Computed values

D024 ZrPd3 (#194); HSEsol; formation energy: -0.99 eV/atom; vs expt.: formation enthalpy = -337.6 kJ/mol (powder, direct synthesis calorimetry)
alpha-MoSi2 (#139); rev-vdW-DF2; volume: 13.5 Å³/atom; vs expt.: volume = 13.42 Å³/atom (diffraction)
S3 Sn1 Zr1 (#62); r²SCANh; calculated band gap: 1.76 eV; vs expt.: band gap = 1.16 eV (powder, optical measurement)
Fe1 K1 O2 (#61); r²SCAN0; lattice constant a: 5.575 Å; lattice constant b: 11.181 Å; lattice constant c: 15.851 Å; vs expt.: a = 5.6, b = 11.26, c = 15.941 Å (320 K, neutron powder diffraction, on the paper's own axes)
C6 Cr1 O6 (#62); PBEsol; lattice constant a: 12.545 Å; lattice constant b: 11.517 Å; lattice constant c: 6.687 Å; vs expt.: a = 11.474, b = 10.894, c = 6.189 Å (11 K, diffraction, on the paper's own axes)
tetragonal AgGaS2; PBE+D3; longitudinal speed of sound: 4.44 km/s; transverse speed of sound: 1.99 km/s; Debye temperature: 239 K; vs expt.: Debye temperature = 255 K (T -> 0 K)
O6 Rb1 Te2 Y1 (#62); B3LYP; lattice constant a: 14.226 Å; lattice constant b: 6.075 Å; lattice constant c: 9.188 Å; vs expt.: a = 13.728, b = 6.041, c = 8.632 Å (298 K, diffraction, on the paper's own axes)
dolomite CaMg(CO3)2 (R-3); vdW-DF-cx, Reuss's bound, as under hydrostatic pressure; bulk modulus: 88 GPa; vs expt.: bulk modulus = 94.1 GPa (dolomite, single crystal, high-pressure single-crystal X-ray diffraction)